Computed values

r2SCAN run on Hf6CN2 (P-31m), (311) surface finished: surface energy = 2.10 J/m2
band alignment (HSE06, as a correction to r2SCAN+rVV10) run on Mg3MoO6 (R-3), (11-20) surface (remark: from the mean of two faces 0.6 eV apart; about 0.7 eV more on a face of like energy) finished: barrier for electrons from CdTe by HSE06 at the most stable face = 0.46 eV
r2SCAN+rVV10 run on Mg5In3 (Fmmm) finished: bulk modulus = 48 GPa
r2SCAN run on Li18O36ReTa17 (Cm) finished: density = 9.62 g/cm³, energy above competing phases = 78 meV/atom, cohesive energy = 6.31 eV/atom
r2SCAN run on L21 InPd2Sc finished: shear modulus = 44 GPa, Young's modulus = 119 GPa
r2SCAN run on Ga2Rh5Si (Pbam) finished: net magnetic moment = 0.00 μB/atom
G0W0@r2SCAN (with r2SCAN's spin-orbit coupling added) run on ZrW2O8 (P213) finished: calculated least direct gap by G0W0 with spin-orbit coupling = 6.06 eV, calculated excess of the least direct gap over the band gap by G0W0 with spin-orbit coupling = 0.09 eV
r2SCAN+rVV10 run on Bi2Br7Rb (P-1) finished: net magnetic moment = 0.00 μB/atom
HSE06 run on ordered GeTe0.25S0.75 (Pmn2_1) finished: calculated least direct gap = 1.14 eV, calculated band gap with spin-orbit coupling = 0.92 eV
r2SCAN run on ZrTiSi2 (Pmn21), (120) surface finished: surface energy = 1.57 J/m2
r2SCAN run on Ag2MgSSe3Si (Pc), neutral V(S) center, S-rich limit finished: formation energy = 2.70 eV
RPBE run on NbSi (Cmcm), (111) surface (remark: on (111), next to Nb) finished: barrier to splitting gaseous NH3 in RPBE = 0.93 eV, barrier to splitting adsorbed NH3 in RPBE = 1.42 eV, transition-state energy for splitting NH3 in RPBE = 0.933 eV, energy of NH3's fragments side by side in RPBE = 0.20 eV
r2SCAN run on LiMg6O8Sc (P4/mmm) finished: density = 3.61 g/cm³, energy above competing phases = 23 meV/atom, cohesive energy = 5.44 eV/atom
a Pourbaix diagram (r2SCAN+rVV10, with tabulated energies of ions and oxides) run on BNi6Sn2 (Fm-3m), pH: 7 finished: driving force to decompose in water at pH 7 and 1.23 V = 3.38 eV per atom, share of its atoms other than O and H that dissolve or leave as gas at pH 7 and 1.23 V = 56 %, volume of the solids with oxygen that it turns into at pH 7 and 1.23 V, over its own = 1.3
r2SCAN+U, of the electrons alone, at long wavelengths run on CaNiO6Te (P312) finished: birefringence = 0.547, refractive index = 2.215
r2SCAN+rVV10 run on La4Te7Y (C2/m) finished: net magnetic moment = 0.00 μB/atom